DFT results

crystal & space group & case & experiment & theory & remark & result \\
\hline
titanium aluminum carbide 312 MAX phase & - & +4.5% shear strain between [1-100] and [0001] & - & LDA & - & N(E) within ~0.4 eV of E$_F$ 0.341 states/eV per atom \\
Y$_2$BiO$_2$ & No. 139 & - & - & MACE-MPA-0 (machine-learned potential) & - & ΔH$_f$ -2.77 eV per atom \\
CoPdSn$_2$ & No. 164 & - & - & PET-OMat-S (machine-learned potential) & without LO-TO splitting & highest phonon wavenumber at q = 0 (without LO–TO splitting) 218 1/cm \\
InGa$_6$P$_4$Sb$_3$ & No. 8 & on the lattice of InGa6As4Sb3 & - & r2SCAN & - & average nearest-neighbor distance ⟨d$_{NN}$⟩ 2.488 Å; mean P-site bond distance (CN = 4) 2.489 Å \\
BaBiO3 & Pm-3m & - & - & HSE06 & - & N(E) within ~0.2 eV of E$_F$ 0.122 states/eV per atom \\
Cu$_4$Hf$_2$Se$_5$S & No. 6 & - & - & r2SCAN & - & electron band mass 0.79 m0 \\
W2IrRh3Al2 & Cmmm & - & - & optB88-vdW & doubtful: it includes the strain energy of another functional's geometry & ΔH$_f$ -0.60 eV per atom \\
LaNiCuSi2 & P4/nmm & +0.5% biaxial strain in the (001) plane & - & PBEsol & - & cell volume per atom 16.2 Å3/atom \\
vacancy-ordered double perovskite Rb$_2$SeBr$_6$ & - & at 4 GPa & - & r2SCAN & doubtful & hole effective mass (harmonic mean over directions) 0.861 m0 \\
TaNi$_3$Ge$_2$ & No. 194 & - & - & PBEsol & - & cell volume per atom 12.7 Å3/atom \\
Ti$_5$Mo$_3$ & No. 123 & -2.25% uniaxial strain along [001] & - & EAM (force field) & - & cell volume per atom 16.6 Å3/atom \\
BeCd$_4$S$_5$ & No. 82 & +2.25% biaxial strain in the (001) plane & - & B3PW91 & - & computed E$_{gap}$ 2.77 eV \\
cinnabar cadmium telluride & No. 152 & - & - & SCAN+rVV10 & - & median energy of optical transitions 3.536 eV \\
Al$_2$SiO$_5$ & No. 58 & - & a = 7.798, b = 7.903, c = 5.557 Å (298 K, diffraction, on the paper's own axes), density 3.16 g/cm³ (andalusite, single crystal) & r2SCAN & - & lattice parameter along the a axis 7.783 Å; cell parameter along the b axis 7.892 Å; unit-cell edge length c 5.558 Å; density ρ 3.152 g cm⁻³; average nearest-neighbor distance ⟨d$_{NN}$⟩ 1.701 Å; d$_{min}$(Al–first shell) 1.814 Å \\
molybdenum disilicide & No. 62 & - & - & HSE06 & - & N(E) within ~0.4 eV of E$_F$ 0.065 states/eV per atom \\
Y$_2$PdZnO$_6$ & No. 148 & - & - & r2SCAN & - & electron band mass 2.22 m0 \\